DFT results

Crystal  Space group  System  Functional  Remark  Theoretical Eg^dir [eV]  observed
K2Pd3Te4  Fmmm  -  GGA-PBEsol  doubtful: the gap is so narrow that the bands may be crossed or inverted  0.294  -
LaSeO3F  P21/m  (010) surface, 7.4 Å film  HSE12s  doubtful: the cells may differ in a second way, such as a distortion that only some of them made, so their differences needn't come from the stated change  6.102  -
Pb2CdSnSe4  R3m  -  HSE06 hybrid DFT  -  0.665  -
PbCd4Te5 (100) surface  Imm2  4.6 Å film  HSE12  -  2.991  -
RhNiP  P4/nmm  (100) surface, 5.2 Å film  GGA-PBEsol  doubtful: the gap is so narrow that the bands may be crossed or inverted  0.042  -
MgLu2TiO6 (010) surface  P21/c  5.5 Å film  HSE06 hybrid DFT  -  4.660  -
Cd4HgSeTe4  Imm2  (100) surface, 6.8 Å film  HSE06 hybrid DFT  -  2.038  -
Pb4S3Se (010) surface  P21/m  8.4 Å film  HSE06 hybrid DFT  -  1.987  -
K2CuIrH6 (11-20) surface  P-3m1  8.4 Å film  HSE06 hybrid DFT  -  2.608  -
silver indium sulfide (100) surface  Pmn21  8.2 Å film  HSE06 hybrid DFT  -  2.187  bulk AgInS2 (tetragonal chalcopyrite, I-42d): band gap 1.87 eV
Sn2Ge3SeTe4  R3m  -  DFT-LDA  -  0.510  -
Bi5SbSe2Te7  Cm  -  rVV10  doubtful: the gap is so narrow that the bands may be crossed or inverted  0.061  -
Zr3S2Se3Te  Cm  2D slab, 2 layers  HSE06+D3  -  0.700  -
ScSb3Se4Te2  Pm  2D slab, 2 layers  HSE06+D3  -  0.632  -
MgCu2Se2  -  thin film exposing the (11-20) face, about 8 Å thick (on the ordered crystal's own axes)  HSE12  -  2.074  -
CuC4NH3I  P-1  -  HSE06+D3  -  2.037  band gap 2.28 eV (powder, diffuse reflectance)